Computed values

| Formula | Symmetry | System | Functional | Remark | Result | measured |
|---|---|---|---|---|---|---|
| W$_{3}$NbSe$_{2}$Te$_{6}$ | Pm | - | PBE+D3(BJ) | - | ΔH$_{f}$ -0.3 eV per atom | - |
| cubic PbTiO$_{3}$ | - | initial space group: Pm-3m | MACE-MPA-0 (machine-learned potential) | - | ΔH$_{f}$ -2.4 eV per atom | PbTiO3 (macedonite, P4mm): formation enthalpy -1198.7 kJ/mol (298.15 K) |
| ZnTeO$_{4}$ | F$\bar{4}$3m | - | PBE | - | cell volume per atom 28 Å³ per atom | - |
| Bi6SSe2Te6 | - | sheet | PBE | doubtful | ionization potential 5.4 eV | - |
| BaSr$_{2}$Ti$_{3}$O$_{9}$ | P$\bar{3}$m1 | +1% (11$\bar{2}$0) biaxial strain | rigid-ion Morse (force field) | - | cell volume per atom 13 Å³ per atom | - |
| AlSb | - | - | GW (G0W0@PBE) | - | calculated E$_{g}$ 1.7 eV | band gap 1.62 eV (300 K) |
| HMnO2 | Cmcm | on the lattice of HCoO2 | r²SCAN | - | mean distance to the closest neighbouring atom 1.530 Å; average of the 6 shortest interatomic distances from the Mn site 1.948 Å | - |
| B2 RuAl | Pm$\bar{3}$m | uniaxial strain ∥ [111]: +2% | PET-OMAD-S (machine-learned potential) | - | cell volume per atom 13 Å³ per atom | unstrained RuAl (Pm-3m): volume 13.39 Å³/atom (diffraction) |
| tetrataenite (NiFe) | - | uniaxial strain ∥ [001]: +1.5% | PBE | - | cell volume per atom 11 Å³ per atom | unstrained NiFe (P4/mmm): volume 11.49 Å³/atom (diffraction) |
| TeSe | P4/mmm | - | PBEsol+SOC | - | N(E) within ~0.2 eV of E$_{F}$ 0.541 states/eV per atom; avg. Fermi velocity v$_{F}$ 13.76 10⁵ m/s | - |
| demicheleite-(I) (BiSI) | - | uniaxial strain ∥ [100]: -1.5% | rev-vdW-DF2 | - | calculated E$_{g}$ 1.7 eV | unstrained BiSI (Pnma): optical gap 1.64 eV (optical absorption) |
| HgCdTe$_{2}$ | Ima2 | - | MACE-MPA-0 (machine-learned potential) | - | ΔH$_{f}$ -0.3 eV per atom | - |